First-principles data

At the SevenNet-0 (machine-learned potential) level, fluorite-type CoSi<sub>2</sub> (under uniaxial strain of +1% in the [111] direction) shows a lowest optical phonon frequency at Γ (imaginary shown as negative) of 215.0 cm⁻¹.
At the DFT-LDA level, ScB<sub>7</sub>N<sub>8</sub> (Imm2) (remark: doubtful: it includes the strain energy of another functional's geometry) shows an E<sub>f</sub> of -1.2 eV/atom.
At the r²SCAN level, SnMgO2 (P21/m) shows a volume per atom of 16 Å³ per atom.
According to DFT-LDA, VSn<sub>3</sub>S<sub>4</sub>Se<sub>4</sub> (P-3m1) (under uniaxial strain of -3% in the [1-100] direction) has an electronic DOS in a window of about ±0.4 eV centered on the Fermi energy of 0.268 states/eV per atom, a spin polarization ratio near the Fermi energy of 57.31 % and a largest atomic spin magnetic moment of 1.336 μB.
At the GGA-PBE level, wurtzite GaAs (P6<sub>3</sub>mc) (+1.5% biaxial strain parallel to (0001)) (remark: doubtful: the gap is so narrow that the bands may be crossed or inverted) shows a calculated E<sub>gap</sub> of 0.0 eV. When unstrained GaAs (phase not stated) is measured, the band gap is 1.4 eV (n+ layer, rounded value).
At the PBE+U level, InVO4 (I41/a) (on the lattice of YVO4) shows a hole effective mass (harmonic mean over directions) of 1.963 m0.
According to GLLB-SC, 6H-ZnS (P63mc) has a calculated E<sub>gap</sub> of 3.5 eV. Experimentally, it has a band gap of 3.84 eV (6H).
According to GGA-PBEsol, a nanosheet of VS<sub>2</sub> (in-plane strain: +2.4%, biaxial) has a work function of 5.6 eV.
At the vdW-DF-cx level, Ta<sub>3</sub>VC<sub>4</sub> (Pmmm) (at the lattice parameters of Ta<sub>3</sub>NbC<sub>4</sub>) shows a calculated E<sub>gap</sub> of 0.0 eV.
At the r²SCAN level, a nanosheet of NbSe<sub>2</sub> (+1% in-plane uniaxial strain perpendicular to the shortest lattice vector) shows an electronic DOS in a window of about ±0.2 eV centered on the Fermi energy of 0.903 states/eV per atom.
According to GGA-PBE, ordered PbHf<sub>0.5</sub>Ti<sub>0.5</sub>O<sub>3</sub> (P4mm) has an E<sub>f</sub> of -2.5 eV/atom.
According to optB88-vdW, BaSr<sub>2</sub>Nb<sub>3</sub>O<sub>9</sub> (P4/mmm) (remark: doubtful) has an electronic DOS in a window of about ±0.4 eV centered on the Fermi energy of 0.237 states/eV per atom.
At the vdW-DF-cx level, ordered W<sub>0.5</sub>Mo<sub>0.5</sub>N (P-3m1) shows an electronic DOS in a window of about ±0.4 eV centered on the Fermi energy of 0.461 states/eV per atom.
According to PET-OMat-S (machine-learned potential), Pb<sub>2</sub>MgS<sub>2</sub>Se (P-3m1) has a polycrystalline shear modulus in the Voigt-Reuss-Hill approximation of 29.57 GPa, a Hill Young's modulus E<sub>H</sub> of 75.02 GPa, a c<sub>11</sub> of 82.25 GPa, a c<sub>12</sub> of 36.28 GPa, a c<sub>13</sub> of 38.33 GPa and a c<sub>33</sub> of 98.14 GPa.
At the r2SCAN+rVV10 level, Hf<sub>2</sub>Zr<sub>2</sub>N<sub>3</sub> (R3m) (+1.6% (0001) biaxial strain, out-of-plane dimension fixed) shows a calculated E<sub>gap</sub> of 0.0 eV.
According to revPBE+D3(BJ), KLi<sub>6</sub>BiO<sub>6</sub> (R-3m) has a hole effective mass (harmonic mean over directions) of 1.747 m0.
According to DFT-LDA, ordered Sn<sub>0.5</sub>Ge<sub>0.25</sub>Si<sub>0.25</sub> (Pmm2) (remark: doubtful) has an electronic DOS in a window of about ±0.2 eV centered on the Fermi energy of 0.070 states/eV per atom.
At the PET-MAD-S 1.6 (machine-learned potential) level, CaHgF<sub>3</sub> (R3c) shows an E<sub>f</sub> of -2.8 eV/atom.
At the GGA-PBE level, WPt<sub>3</sub>SSe<sub>7</sub> (P3m1) shows a calculated E<sub>gap</sub> of 0.0 eV.
According to GGA-PBE, CuMnSb (I-4m2) has a unit cell dimension a of 4.317 Å, a c lattice constant of 6.064 Å, a crystal density of 7.059 g/cm3, an average nearest-neighbor distance of 2.638 Å, a minimum first-shell distance around Sb of 2.638 Å and a first-shell Sb bond distance (max.) of 2.638 Å.
According to GFN1-xTB (tight binding), NbWSSe<sub>3</sub> (P3m1) (+0.5% biaxial strain parallel to (0001)) has a volume per atom of 18 Å³ per atom.
At the GGA-PBEsol level, TiTaAl<sub>6</sub> (Cmmm) shows a volume per atom of 16 Å³ per atom.
According to r2SCAN+rVV10, Hf<sub>2</sub>AlC MAX phase has an electronic DOS in a window of about ±0.2 eV centered on the Fermi energy of 0.281 states/eV per atom.
According to PBE+U, Na<sub>8</sub>Ag<sub>6</sub>Fe<sub>2</sub>O<sub>9</sub> (P-3) has an E<sub>f</sub> of -1.0 eV/atom.
According to GGA-PBEsol, ZnIn<sub>2</sub>O<sub>4</sub> (Pnma) (under uniaxial strain of -2.4% in the [100] direction) has a volume per atom of 13 Å³ per atom.
At the r²SCAN level, Cs3AuTe (P63/mmc) shows a m<sub>e</sub>* of 0.59 m0.
According to GGA-PBE, Ba<sub>3</sub>MnSb<sub>3</sub> (Cmce) has an E<sub>f</sub> of -0.8 eV/atom.
According to GGA-PBEsol, CoSi (P6<sub>3</sub>/mmc) (starting prototype: wurtzite) has a volume per atom of 14 Å³ per atom.
At the GGA-PBEsol level, ZnGeN<sub>2</sub> (P3m1) (+0.75% biaxial strain parallel to (0001)) (remark: without LO-TO splitting) shows an ω<sub>max</sub>(Γ) of 761 cm⁻¹. Experiment gives unstrained ZnGeN2 (Pna21) a highest zone-centre phonon of 785.9 cm⁻¹ (single crystal, polarized micro-Raman).
At the PBE+D3(BJ) level, ordered Mg<sub>0.2</sub>Zn<sub>0.8</sub>S (R3m) (+3% (0001) biaxial strain, out-of-plane dimension fixed) shows a hole effective mass (harmonic mean over directions) of 0.471 m0.
At the SCAN level, NaNbO<sub>3</sub> (Pm-3m) (remark: doubtful: it includes the strain energy of another functional's geometry) shows an E<sub>f</sub> of -2.8 eV/atom. Experiment gives NaNbO3 (Pbcm) a formation enthalpy of -1315.9 kJ/mol, or -2.7277 eV/atom (298 K).
At the vdW-DF-cx level, MgAg (Pm-3m) shows a volume per atom of 18 Å³ per atom. Measurements on MgAg (Pm-3m) find a volume of 17.64 Å³/atom (diffraction).